First-principles data

Ti3Nb2Al3 (P63/mcm)
functional: PET-MAD-S 1.6 (machine-learned potential)
shear modulus (Hill average): 55.74 GPa
Young's modulus (Hill average): 144.2 GPa
elastic constant C11: 215.1 GPa
elastic constant C12: 86.89 GPa
elastic constant C13: 68.37 GPa
elastic constant C33: 178.6 GPa

tetragonal PbMgSSe (P4/mmm)
functional: DFT-PBEsol
volume: 23.5 Å³/atom

cubic Ba2HfRuO6 (Fm-3m)
functional: MACE-MPA-0 (machine-learned potential)
energy of formation: -2.72 eV/atom

rhombohedral SnSb2P2I2 (R3m)
functional: PBE+D3(BJ)
density: 5.987 g/cm³
mean distance to the nearest neighbour: 2.873 Å
lattice constant a: 3.868 Å
lattice constant c: 43.54 Å
mean distance from the Sb site to its first shell of neighbours: 3.029 Å

trigonal Cs3As5O9 (P31m)
functional: DFT-PBE
volume: 24.1 Å³/atom
measured: volume = 21.95 Å³/atom (diffraction)

orthorhombic GeSiO4 (Fmmm), P = 4 GPa
functional: DFT-r2SCAN
remark: doubtful
hole mass (harmonic mean over directions): 1.718 m_e

orthorhombic CoNi4Si10 (Immm), biaxially strained by -3% in the (100) plane
functional: DFT-PBEsol
volume: 12.4 Å³/atom

trigonal Sc3Al2BN6 (P3m1), lattice parameters set to Ga3Al2BN6 values
functional: DFT-PBE
mean electron mass: 1.04 m_e

CaGa5 (F-43m)
functional: PBE+D4
energy of formation: -0.16 eV/atom

Ta2CN (P3m1)
functional: DFT-r2SCAN
density of states within about 0.2 eV of the Fermi level: 0.524 states/eV per atom
mean Fermi velocity: 3.656 10⁵ m/s

AlBP2 (P3m1)
functional: PBE+D2
theoretical band gap: 0.00 eV

W2SeS3, 2D sheet
functional: HSE06@PBE
remark: doubtful
electron affinity: 3.08 eV

B2 CuZn
functional: DFT-r2SCAN
density of states within about 0.2 eV of the Fermi level: 0.235 states/eV per atom
mean Fermi velocity: 14.06 10⁵ m/s

trigonal K3BiSbCl9 (P3m1)
functional: RPBE
theoretical band gap: 2.70 eV

rhombohedral LuGa2AlO6 (R3)
functional: optB88-vdW
mean electron mass: 0.31 m_e

monoclinic Ge2Si (C2/m), biaxially strained by -0.5% in the (010) plane
functional: DFT-PBEsol
theoretical band gap: 0.23 eV